| formula | space group | method | remark | result | experimental value |
|---|---|---|---|---|---|
| SrMg2As2 | P-3m1, trigonal | PET-OMAD-S (machine-learned potential) | - | elastic constant C44 40.36 GPa; Poisson's ratio (Hill average) 0.202; longitudinal speed of sound in a polycrystal 4.947 km/s; transverse speed of sound in a polycrystal 3.024 km/s; elastic Debye temperature 342.0 K | - |
| PbCdSe2 | R-3m | PET-OMat-S (machine-learned potential) | - | elastic constant C44 23.85 GPa; Poisson's ratio (Hill average) 0.321; longitudinal speed of sound in a polycrystal 3.331 km/s; transverse speed of sound in a polycrystal 1.710 km/s; elastic Debye temperature 190.6 K | - |
| tetragonal lead(II) titanate | P4mm, tetragonal | PET-OMAD-S (machine-learned potential) | - | elastic constant C44 54.01 GPa; Poisson's ratio (Hill average) 0.262; longitudinal speed of sound in a polycrystal 4.081 km/s; transverse speed of sound in a polycrystal 2.318 km/s; elastic Debye temperature 329.4 K | C44 = 69 GPa (tetragonal), Poisson's ratio = 0.2 (perovskite, ceramic, approximate), Debye temperature = 337 K (polycrystal, calorimetric, specific heat) |
| TiTaCu2 | P4/mmm, tetragonal | PET-OMat-S (machine-learned potential) | - | elastic constant C44 78.61 GPa; Poisson's ratio (Hill average) 0.383 | - |
| TaWGe4 | P4/mmm, tetragonal | PET-MAD-S 1.6 (machine-learned potential) | - | elastic constant C44 157.6 GPa; Poisson's ratio (Hill average) 0.163; longitudinal speed of sound in a polycrystal 5.340 km/s; transverse speed of sound in a polycrystal 3.390 km/s; elastic Debye temperature 445.2 K | - |
| InAlN2 | P3m1 | PET-OMAD-S (machine-learned potential) | - | elastic constant C44 58.78 GPa; Poisson's ratio (Hill average) 0.307; Vickers hardness (empirical estimate) 10.67 GPa; longitudinal speed of sound in a polycrystal 6.816 km/s; transverse speed of sound in a polycrystal 3.598 km/s; elastic Debye temperature 510.4 K | - |
| CaCAs2 | R-3m | PET-OMat-S (machine-learned potential) | - | elastic constant C44 2.53 GPa; Poisson's ratio (Hill average) 0.416; longitudinal speed of sound in a polycrystal 3.474 km/s; transverse speed of sound in a polycrystal 1.318 km/s; elastic Debye temperature 141.8 K | - |
| HfAu2Al | Fm-3m, cubic | DFT-PBEsol | - | elastic constant C44 43.27 GPa; Poisson's ratio (Hill average) 0.424; longitudinal speed of sound in a polycrystal 3.685 km/s; transverse speed of sound in a polycrystal 1.336 km/s; elastic Debye temperature 174.2 K | - |
| platinum | - | DFT (r2SCAN) | - | elastic constant C44 53.25 GPa; Drude plasma energy (mean over directions) 8.848 eV; resistivity times mean free path, ρλ (mean over directions) 3.604 10⁻¹⁶ Ω m²; Poisson's ratio (Hill average) 0.416; longitudinal speed of sound in a polycrystal 3.993 km/s; transverse speed of sound in a polycrystal 1.513 km/s | C44 = 76.5 GPa (fcc), plasma energy = 5.15 eV (fcc, optical), Poisson's ratio = 0.39 (fcc, 293 K), longitudinal speed of sound = 4080 m/s, or 4.08 km/s (fcc, 293 K), transverse speed of sound = 1.713 km/s (298 K, quasi-isotropic) |
| AuIn2 | Fm-3m, cubic | DFT-PBE | - | elastic constant C44 18.74 GPa; Poisson's ratio (Hill average) 0.349; longitudinal speed of sound in a polycrystal 2.834 km/s; transverse speed of sound in a polycrystal 1.363 km/s; elastic Debye temperature 156.1 K | Debye temperature = 187 K |
| HfSiC2 | P3m1 | MACE-MPA-0 (machine-learned potential) | doubtful: it relaxed to a cell whose proportions differ from the given one's by over 8% | elastic constant C44 50.73 GPa; Poisson's ratio (Hill average) 0.356; longitudinal speed of sound in a polycrystal 5.595 km/s; transverse speed of sound in a polycrystal 2.644 km/s; elastic Debye temperature 376.4 K | - |
| Heusler ZrCu2Al | Fm-3m | DFT-PBEsol | - | elastic constant C44 68.41 GPa; Poisson's ratio (Hill average) 0.337; longitudinal speed of sound in a polycrystal 5.506 km/s; transverse speed of sound in a polycrystal 2.733 km/s; elastic Debye temperature 372.7 K | - |
| B3AlP4 | P3m1 | PET-OMAD-S (machine-learned potential) | - | elastic constant C44 72.80 GPa; Poisson's ratio (Hill average) 0.228; Vickers hardness (empirical estimate) 12.83 GPa; longitudinal speed of sound in a polycrystal 9.207 km/s; transverse speed of sound in a polycrystal 5.468 km/s; elastic Debye temperature 759.2 K | - |
| Ca2AsCl | R-3m, rhombohedral | PET-OMAD-S (machine-learned potential) | - | elastic constant C44 24.80 GPa; Poisson's ratio (Hill average) 0.220; longitudinal speed of sound in a polycrystal 4.704 km/s; transverse speed of sound in a polycrystal 2.819 km/s; elastic Debye temperature 315.0 K | - |
| TiNbN | P3m1, trigonal | PET-OMat-S (machine-learned potential) | - | elastic constant C44 62.54 GPa; Poisson's ratio (Hill average) 0.321; longitudinal speed of sound in a polycrystal 6.961 km/s; transverse speed of sound in a polycrystal 3.578 km/s; elastic Debye temperature 505.1 K | - |
| CuInTe2 | I-42d | DFT-PBEsol | - | elastic constant C44 28.51 GPa; Poisson's ratio (Hill average) 0.320; longitudinal speed of sound in a polycrystal 3.596 km/s; transverse speed of sound in a polycrystal 1.851 km/s; elastic Debye temperature 199.4 K | Poisson's ratio = 0.313, longitudinal speed of sound = 3.516 km/s (polycrystal, 295 K, ultrasonic pulse-echo), transverse speed of sound = 1.85 km/s (at room temperature, by ultrasonic pulse-echo, on a polycrystal), Debye temperature = 195 K (chalcopyrite) |